Crystal	Symmetry	Case	Theory	Remark	Result	measured
Hf2SnS2Se4	P3m1, no. 156	under uniaxial strain of +2% in the [11-20] direction	DD-r2SCANH+SOC	-	calculated band gap 1.1 eV	-
strontium hafnate (SrHfO3)	R-3c, no. 167	-	r2SCAN-L	-	V/N 14 Å³/atom	-
delafossite cuprous aluminate	R-3m, no. 166	biaxial ε∥ = +2%, (10-10) plane	GGA-PBEsol	without LO-TO splitting	highest Γ-point phonon frequency 711 cm^-1	unstrained CuAlO2 (delafossite 3R, R-3m): highest zone-centre phonon 773 cm⁻¹ (powder, 300 K, Raman spectroscopy)
SrLaZr2O6	I-42m	on the lattice of SrLaTi2O6	HSE06	-	calculated band gap 0.0 eV	-
Ga3AlPAs3	Amm2, no. 38	biaxial ε∥ = -0.75%, (001) plane	GFN1-xTB (tight binding)	-	strain energy 0.668 meV atom⁻¹; average of the two in-plane principal stresses (tension taken as positive) -0.666 GPa	-
Y3Se2SF3	R32, no. 155	-	r2SCAN+SOC	-	formation enthalpy -3.2 eV per atom	-
2H-niobium diselenide	-	biaxial ε∥ = +4.5%, (0001) plane	HSE06+D3(BJ)	-	DOS within ~0.2 eV of EF 0.843 states/eV per atom; strain energy 53.59 meV atom⁻¹; average of the two in-plane principal stresses (tension taken as positive) 8.473 GPa	-
Sc2ZnSnO6	R3, no. 146	-	DD-r2SCANH	-	calculated band gap 5.8 eV	-
MgAg2SiSSe3	Cm, no. 8	-	GGA-PBEsol	-	V/N 24 Å³/atom	-
MgSe	P42/mnm	+2.25% shear strain between [001] and [110]	r²SCAN	-	mean NN distance 2.550 Å; minimum distance from Mg to its nearest neighbors 2.547 Å; maximum distance from Mg to its first-shell neighbors 2.590 Å	-
Ag2ZnGeTe4	I-42m, no. 121	-	PBEsol+D3(BJ)	-	DOS within ~0.2 eV of EF 0.128 states/eV per atom	-
Ga4NAs2Sb	I-42m, no. 121	-	GGA-PBEsol	-	formation enthalpy -0.2 eV per atom	-
ZrAgAu4	F-43m, no. 216	same cell size and shape as ZrAgCu4	vdW-DF-C09	-	DOS within ~0.2 eV of EF 0.355 states/eV per atom	-
Ti6MoWCo4	I4/mmm, no. 139	-	LDA	-	DOS within ~0.4 eV of EF 0.967 states/eV per atom	-
ScCdNi4	F-43m, no. 216	under uniaxial strain of -1% in the [001] direction	MACE-MPA-0 (machine-learned potential)	-	strain energy 0.630 meV atom⁻¹; applied uniaxial stress (σ > 0 for tension) -1.480 GPa	-
CaAgSb	P63mc, no. 186	-	PET-OMAD-S (machine-learned potential)	-	C44 35.93 GPa; Poisson's ratio νH in the Hill approximation 0.260; longitudinal wave speed cL in a polycrystal 3.987 km s⁻¹; vt (polycrystal) 2.272 km s⁻¹; Debye temperature from elastic wave velocities 260.8 K	-